First-principles data

r2SCAN+rVV10 predicts that TiSnO4 (Cmmm) has a V/N of 11.2 Å³/atom.

r2SCAN predicts that CaBi2SiO6 (P4_2/mcm) has a V/N of 15.6 Å³/atom.

r2SCAN predicts that Ga (Immm) has a V/N of 20.3 Å³/atom. As measured, Ga (Cmcm) has a volume of 18.68 Å³/atom (257 K, diffraction).

r2SCAN+U predicts that CuCoO2 (Pca2_1) has a V/N of 13.8 Å³/atom. Experiment gives CuCoO2 (R-3m) a volume of 10.05 Å³/atom (diffraction).

r2SCAN+U predicts that CsCeCl3 (Pnma) has a V/N of 35.7 Å³/atom.

r2SCAN+U+rVV10 predicts that BiTiO3 (P-1) has a V/N of 14.0 Å³/atom.

r2SCAN gives Ba2CrNb4O9 (Pmmm) a V/N of 12.9 Å³/atom.

r2SCAN predicts that CoRuS4 (P2_1/c) has a V/N of 14.6 Å³/atom.

r2SCAN gives SrCaHf2O6 (Pmn2_1) a V/N of 13.2 Å³/atom.

r2SCAN+rVV10 predicts that MgZrAs2Se6 (Pmc2_1) has a V/N of 25.6 Å³/atom.

r2SCAN predicts that Na3Zn2P3 (P-1) (non-spin-polarized) has a V/N of 19.4 Å³/atom.

r2SCAN gives Zn3Ge3N4 (Pc) a V/N of 12.8 Å³/atom.

r2SCAN+rVV10 gives NiAgZnBi2 (P1) a V/N of 22.8 Å³/atom.

r2SCAN gives Ca2CuSnGeAs (P2_1/m) a V/N of 24.8 Å³/atom.

r2SCAN+U predicts that Sr2TiF6 (Cmcm) has a V/N of 14.5 Å³/atom.

r2SCAN gives Mn2FeIr (P4/mmm) a V/N of 13.2 Å³/atom.